Simulation summary

compound; space group; case; functional; remark; average volume per atom [Å³ per atom]; observed
C2 Hf3 S2 Sc1; P3m1, trigonal; -; vdW-DF-cx; -; 15; -
C1 O2; Pnma, orthorhombic; -; rVV10; -; 14; C1 O2 (Pa-3): volume = 14.82 Å³/atom (150 K, diffraction)
Lu1 P2 Sc1; R-3m, rhombohedral; -; DFT (r2SCAN); -; 20; -
Cs1 La1 O6 Pb2; P4/mmm, tetragonal; -; r2SCAN+D3(BJ); -; 15; -
N2 Ti1 V1; R-3m, rhombohedral; biaxially strained by -1.5% in the (0001) plane; PET-OMat-S (machine-learned potential); -; 9; -
C8H6N2S6; P2_1/c, monoclinic; -; PET-OMat-S+D3(BJ) (machine-learned potential); doubtful: it relaxed to a cell whose proportions differ from the given one's by over 8%; 13; volume = 13.60 Å³/atom (150 K, diffraction)
Cu1 In8 Ni2 Pd1; P422, tetragonal; -; r2SCAN+rVV10; -; 19; -
Mo13 Ta1 Ti2; P4/mmm, tetragonal; -; DFT (r2SCAN); -; 16; -